Computed values

Calculations on tetragonal SrN₂ (strontium diazenide) (I4/mmm) with DFT (PBEsol) yield a DOS within ~0.2 eV of EF of 0.489 states/eV per atom and an average Fermi velocity of 5.352 10⁵ m/s. Calculations on rock-salt magnesium sulfide (at 5 gigapascals) with PBEsol+D3(BJ)-ATM yield a static dielectric constant κ of 11.7. When MgS (rock salt, Fm-3m) at ambient pressure is measured, the static permittivity is 11. With PBE+D3(BJ), we obtain for tetragonal AlAsS₂Se₂ (P-4) (-2% strain applied along the [110] axis) an E_strain of 0.269 meV/atom and a tension-positive uniaxial stress of -0.153 GPa. With DFT (LDA), we obtain for trigonal InBPAs (P3m1) (remark: without LO-TO splitting) a highest Γ-point phonon frequency of 705 1/cm. Calculations on MnRu3 (Pmmm) with MACE-MPA-0 (machine-learned potential) (remark: without LO-TO splitting) yield a highest Γ-point phonon frequency of 174 1/cm. Calculations on rhombohedral Li₂VNbO₆ (R-3) (in the Li₂TaNbO₆ lattice) with DFT (r2SCAN) yield a calculated smallest direct gap of 1.488 eV. With MACE-MPA-0 (machine-learned potential), we obtain for cubic Rb₈SnGeS₈ (F-43m) (+1% strain applied along the [001] axis) an E_strain of 0.182 meV/atom and a tension-positive uniaxial stress of 0.163 GPa. Calculations on TaVC2 (P4/mmm) with DFT (r2SCAN) yield a B0 of 322 GPa. With DFT (PBEsol), we obtain for hexagonal WPb₂ (P6₂22) (remark: doubtful) a D(EF) of 0.667 states/eV per atom. Calculations on trigonal NiMoAl₁₀ (P312) (-1.5% equibiaxial strain in (0001), other strain components zero) with AM05 yield a calculated band-gap energy of 0.00 eV. Calculations on half-Heusler TaFeSb (-1.5% strain applied along the [110] axis) with GLLB-SC (remark: doubtful) yield an electron effective mass of 0.37 m_e. With rev-vdW-DF2, we obtain for hexagonal WReTe₄ (P-6m2) a volume per atom of 25.7 Å³/atom. With DFT (PBE), we obtain for trigonal SrBi₂O₆ (P-31m) (-3% strain applied along the [0001] axis) a calculated band-gap energy of 1.18 eV. Experimentally, unstrained SrBi2O6 (P-31m) has an optical gap of 1.93 eV (diffuse reflectance). Calculations on monoclinic SnMoO₅ (Pm) with PET-OMAD-S (machine-learned potential) yield a lowest optical phonon frequency at Γ (imaginary shown as negative) of -231.7 1/cm. With DFT (PBEsol), we obtain for hexagonal GeHfO₄ (P-6m2) (remark: doubtful) a ⟨dNN⟩ of 1.796 Å, a lattice constant a of 6.037 Å and a c-axis length of 9.768 Å. With DFT (PBE), we obtain for tetragonal In₂AsP (P-4m2) a volume per atom of 28.0 Å³/atom. Calculations on hexagonal HfWN₂ (P-6) with DFT (PBEsol) yield a DOS within ~0.4 eV of EF of 0.159 states/eV per atom. With DFT (PBEsol), we obtain for orthorhombic ZnSnO₃ (zinc metastannate) (Pnma) a ρ_calc of 6.975 g/cm³, a ⟨dNN⟩ of 2.014 Å, a lattice constant a of 5.320 Å, a b-axis lattice constant of 7.826 Å, a c-axis length of 5.308 Å and a minimum distance from Sn to any other atom of 2.038 Å. Calculations on tetragonal W₃MoO₁₂ (P4/mmm) (-1% strain applied along the [001] axis) with DFT (PBEsol) yield a mean transverse strain ε_trans of 0.073 %. With TASK, we obtain for TiO2 (I41/amd) (on the lattice of HfO2) a calculated smallest direct gap of 2.691 eV. Experimentally, unstrained TiO2 (anatase, I41/amd) has a smallest direct gap of 3.5 eV. Calculations on tetragonal YOCl (P4/nmm) (+1.5% biaxial strain in the (110) plane) with rVV10 yield a calculated band-gap energy of 4.93 eV. With DFT (PBEsol), we obtain for monoclinic Sn₂SeTe₃ (Pm) a ΔHf of -0.18 eV per atom. With SevenNet-0 (machine-learned potential), we obtain for tetragonal TiRuO₄ (P-42₁m) (+0.5% strain applied along the [001] axis) a volume per atom of 10.9 Å³/atom. Calculations on hexagonal LaH₂F (P6/mmm) (-2% strain applied along the [11-20] axis) with DFT (r2SCAN) yield a lowest optical phonon frequency at Γ (imaginary shown as negative) of 56.49 1/cm and a mean electronic dielectric constant ε∞ of 3.571. With LDA (VWN), we obtain for trigonal Ca₃O₂Se (P-3m1) a calculated smallest direct gap of 1.562 eV. Calculations on tetragonal HfVN₂ (P4/mmm) with DFT (PBEsol) (remark: doubtful) yield a spin polarization near the Fermi level of 26.09 % and a largest single-site spin moment (m_max) of 0.536 μ_B. Calculations on rhombohedral Co₂Cu₃ (R-3m) with SevenNet-l3i5 (machine-learned potential) yield a lowest optical phonon frequency at Γ (imaginary shown as negative) of 55.82 1/cm. With rev-vdW-DF2, we obtain for TlI-type tin monosulfide a volume per atom of 24.1 Å³/atom. Measurements on SnS (Pnma) find a volume of 24.19 Å³/atom (diffraction). With SevenNet-0 (machine-learned potential), we obtain for Co2RuSi6 (P-3m1) a ΔHf of -0.44 eV per atom. Calculations on orthorhombic Ba₂TiPbO₆ (Amm2) (-3% strain applied along the [100] axis) with DFT (PBEsol) yield a harmonic mean of the directional hole effective masses of 1.262 m_e, an E_strain of 7.425 meV/atom and a tension-positive uniaxial stress of -5.379 GPa. With MACE-MPA-0 (machine-learned potential), we obtain for Pd2Co2GeSi (P-6m2) (remark: not the ground state) a ΔHf of -0.21 eV per atom. With SevenNet-l3i5 (machine-learned potential), we obtain for rock-salt lead selenide a G_VRH of 21.41 GPa, a Young's modulus E in the Hill approximation of 55.59 GPa, a stiffness matrix element C11 of 102.1 GPa, a stiffness matrix element C12 of 17.73 GPa, a stiffness matrix element C44 of 13.10 GPa and a Poisson's ratio (Hill) of 0.298. Experiment gives PbSe (Fm-3m) a shear modulus of 25.3 GPa (rock salt, ultrasonic sound velocity), a Young's modulus of 65.2 GPa (300 K, from measured sound speeds, ultrasonic pulse-echo), a C11 of 117.8 GPa (cubic, single crystal, 298 K), a C12 of 19 GPa (300 K), a C44 of 15.53 GPa (cubic, single crystal, 298 K) and a Poisson's ratio of 0.27 (polycrystal).